| Formula | Symmetry | Method | Remark | Result | observed |
|---|---|---|---|---|---|
| Al2Au2Dy | P4/nmm, no. 129 | r²SCAN | 4f moments left out | magnetic moment per atom 0.00 μ_B/atom | - |
| AgMoO2(AsO4) | Pbca | HSE06 | - | computed minimum direct energy gap 2.90 eV | - |
| Tl2HgGeTe4 | I-42m | r2SCAN, of the electrons alone | - | refractive index 3.762; birefringence 0.189 | - |
| LiNiSiZn | F-43m, no. 216 | r²SCAN | - | r2SCAN square-wire resistivity ρ (w = 8 nm, T = 300 K) 17.1 micro-ohm cm | - |
| silica | Pmn21, no. 31 | r2SCAN+rVV10 | without LO-TO splitting | highest optical phonon frequency at Γ 1226 cm-1 | SiO2 (P42/mnm): highest zone-centre phonon = 966.2 cm⁻¹ (Raman) |
| CaCuP | P63/mmc, no. 194 | HSE06 | - | magnetic moment per atom 0.00 μ_B/atom | - |
| KTl3PbS3 | Cc | r²SCAN | - | heat of formation -0.63 eV atom⁻¹ | - |
| Cl3GeLi | R-3, no. 148 | r²SCAN | - | crystallographic density Dx 2.51 g/cm³; energy relative to the most stable decomposition products 50 meV atom⁻¹; energy of cohesion 3.18 eV atom⁻¹ | - |